Simulation summary

When Sn₂SiGeO₈ in Immm ((001) plane strained biaxially by +2%) is calculated with PBEsol, the effective mass of electrons is 0.15 m_0. We ran rSCAN on VN in P63/mmc (-2% biaxial strain in the (0001) plane) and found that its D(E) averaged from about 0.2 eV below to about 0.2 eV above E_F is 0.375 states/eV per atom and its average v_F is 3.013 10⁵ m/s. When cubic HfO₂ (pressure: 6 GPa) is calculated with GW (G0W0@PBE), the calculated smallest valence-to-conduction band gap at the same k-point is 5.247 eV. Experimentally, HfO2 (phase not stated) at ambient pressure has a smallest direct gap of 5.9 eV. When diamond (C) (-1.5% biaxial strain in (001), no Poisson relaxation) is calculated with PBE, the effective mass of electrons is 0.40 m_0. Experimentally, unstrained C (diamond, Fd-3m) has an electron mass of 0.386 m_e (single crystal, conductivity, time-resolved cyclotron resonance). We ran r2SCAN+rVV10 on FeCo₂MnNi₄ in P-4m2 and found that its calculated electronic band gap is 0.0 eV. When Pt₁₀In₂CTe in Pmmm is calculated with optB88-vdW, the D(E) averaged from about 0.4 eV below to about 0.4 eV above E_F is 0.368 states/eV per atom. When Na₃Cl₂I in P-3m1 (+2.4% biaxial strain in (0001), no Poisson relaxation) is calculated with GW (G0W0@LDA), the calculated smallest valence-to-conduction band gap at the same k-point is 5.068 eV. We ran PBEsol on Cr₂Te₃ in R-3 (+1% biaxial strain in (11-20), no Poisson relaxation) and found that its D(E) averaged from about 0.2 eV below to about 0.2 eV above E_F is 0.315 states/eV per atom, its spin polarization ratio near the Fermi energy is 79.96 %, its largest atomic spin magnetic moment is 3.025 μB, its elastic strain energy is 1.629 meV atom⁻¹ and its mean in-plane stress σ_∥ (positive = tensile) is 1.097 GPa. In experiments on unstrained Cr2Te3 (trigonal, Cr-deficient NiAs-type, P-31c), the ordered moment is 2.6 μB (for Cr, neutron diffraction). We ran PBEsol on In₆N₃P₂As in P3m1 and found that its formation energy is 0.1 eV per atom. When ordered Hf₀.₅Ti₀.₅O₂ in Pc (uniaxial strain ε = +1.2% along [010]) is calculated with PBE (remark: doubtful: the result may have an error that comes from the set-up or the analysis), the maximum distance from O to its first-shell neighbors is 2.184 angstrom. When Zn₂AgAl in F-43m is calculated with SCAN, the D(E) averaged from about 0.2 eV below to about 0.2 eV above E_F is 0.345 states/eV per atom and the average v_F is 11.70 10⁵ m/s. We ran PBEsol+D3 on BiSbSe₃ in R3m and found that its lowest Γ-point phonon frequency excluding acoustic modes (imaginary reported as negative) is 54.27 cm-1. When LiRuIn₂ in Fm-3m is calculated with PBEsol+SOC, the D(E) averaged from about 0.2 eV below to about 0.2 eV above E_F is 0.491 states/eV per atom and the average v_F is 6.349 10⁵ m/s. We ran PBEsol on Pb2HfNbO6 in R3m (at 9 GPa) and found that its volume per atom is 13 A^3/atom. We ran GFN1-xTB (tight binding) on Mo₄S₃Se₄Te in P3m1 (remark: doubtful: it relaxed to a cell whose proportions differ from the given one's by over 8%) and found that its single-crystal elastic constant C13 is 13.90 GPa, its single-crystal elastic constant C33 is 91.80 GPa, its single-crystal elastic constant C44 is 9.04 GPa and its ν_H is 0.277. When PbRuO3 in Imma is calculated with PBE, the magnetic moment is 0.3 Bohr magnetons per atom.